Calculated properties

compound  symmetry  case  theory  remark  mean atomic volume [Å3/atom]  expt.
In$_{5}$AlAs$_{3}$Bi$_{3}$  P3m1, trigonal  -  vdW-DF3-opt2  -  32.7  -
scheelite-type ZrSiO$_{4}$  -  -  DFT-PBEsol  -  9.8  volume 10.09 Å³/atom (diffraction)
ordered Ga$_{0.5}$Al$_{0.5}$Sb  P3m1, trigonal  -1% uniaxial strain parallel to [0001]  WC  -  29.2  -
ordered In$_{0.4}$Al$_{0.6}$As$_{0.8}$Sb$_{0.2}$  R3m, rhombohedral  -  DFT-PBEsol  -  26.2  -
TiAuAgLi$_{2}$S$_{4}$  I222, orthorhombic  -  DFT-r2SCAN  -  20.8  -
ordered AlSCl$_{0.5}$Br$_{0.5}$  Cm, monoclinic  -  HSE06+D3  -  26.6  -
HgSn$_{5}$Se$_{6}$  C2/m, monoclinic  -  PET-MAD-S 1.6 (machine-learned potential)  -  26.6  -
TlRu$_{2}$Sc$_{3}$  P4/mmm, tetragonal  -  DFT-r2SCAN  -  18.5  -
Re2GaC  R3m  -  optB86b-vdW  -  12.5  -
Fe$_{2}$As  P4/nmm, tetragonal  -  SevenNet-l3i5 (machine-learned potential)  -  12.8  volume 13.10 Å³/atom (diffraction)
InAl3PAs3  P3m1  -  DFT-r2SCAN  -  23.6  -
Ag$_{2}$Rh$_{3}$Sb  P-3m1, trigonal  -  r2SCAN+SOC  -  15.8  -
MnP-type PdSi  Pnma, orthorhombic  -  DFT-r2SCAN  -  14.8  volume 14.51 Å³/atom (diffraction)
MgTi2Ta  Cmmm  -  PET-MAD-S 1.6 (machine-learned potential)  doubtful: it relaxed to a cell whose proportions differ from the given one's by over 8%  18.7  -
CuAl  P2/m  -  DFT-r2SCAN  -  13.2  CuAl (C2/m): volume 14.03 Å³/atom (diffraction)
ScSH  P-6m2  -  MS2  -  12.4  -
ordered In$_{0.75}$Al$_{0.25}$P$_{0.25}$As$_{0.75}$  R3m, rhombohedral  +1.5% uniaxial strain parallel to [1-100]  r2SCAN+D4  -  26.2  -
SnRh$_{6}$Sb  Fm-3m, cubic  -  TPSS  -  15.1  -
TiSc  P-3m1, trigonal  (2+2) SL  DFT-PBEsol  -  19.8  -
In$_{2}$BP$_{3}$  I-4m2, tetragonal  (001) plane strained biaxially by -3.6%  rev-vdW-DF2  -  19.9  -
ordered Mg$_{0.5}$Zn$_{0.5}$Se$_{0.5}$Te$_{0.5}$  R3m, rhombohedral  -  BEEF-vdW  -  28.9  -
tetradymite (Bi$_{2}$Te$_{2}$S)  -  -3% uniaxial strain parallel to [11-20]  rVV10  -  32.4  unstrained Bi2Te2S (R-3m): volume 32.29 Å³/atom (diffraction)
CuNa$_{2}$KO$_{2}$  I4/mmm, tetragonal  -  PET-MAD-S 1.6+D3(BJ) (machine-learned potential)  -  15.9  -
rutile VO$_{2}$  P4$_{2}$/mnm, tetragonal  5 GPa  DFT-r2SCAN  -  9.5  VO2 (P42/mnm) at ambient pressure: volume 9.77 Å³/atom (diffraction)
CaSO$_{4}$  I4$_{1}$/amd, tetragonal  -  DFT-PBEsol  -  12.3  CaSO4 (Cmcm): volume 12.72 Å³/atom (diffraction)
GaBNAs  P-6m2  at 1 GPa  MACE-MPA-0+D3(BJ) (machine-learned potential)  doubtful: it relaxed to a cell whose proportions differ from the given one's by over 8%  14.7  -
Ga$_{2}$Sc$_{2}$LuN$_{5}$  R-3m, rhombohedral  -  r2SCAN+D3(BJ)  -  10.8  -
Ga$_{7}$As$_{4}$Sb$_{3}$  R3m, rhombohedral  -  DFT-r2SCAN  -  25.4  -
ordered In$_{0.5}$Ga$_{0.5}$P  Cm, monoclinic  -  PET-OMat-S+D3(BJ) (machine-learned potential)  -  22.8  -
ordered Sn$_{0.5}$Ge$_{0.5}$  Pmma, orthorhombic  4 GPa  WC  -  27.4  -
LaPdGeO  P4/nmm  -  MACE-MPA-0 (machine-learned potential)  doubtful: it relaxed to a cell whose proportions differ from the given one's by over 8%  17.9  -
ZrGe2  P21/m  -  PET-MAD-S 1.6 (machine-learned potential)  -  18.3  ZrGe2 (Cmcm): volume 17.78 Å³/atom (diffraction)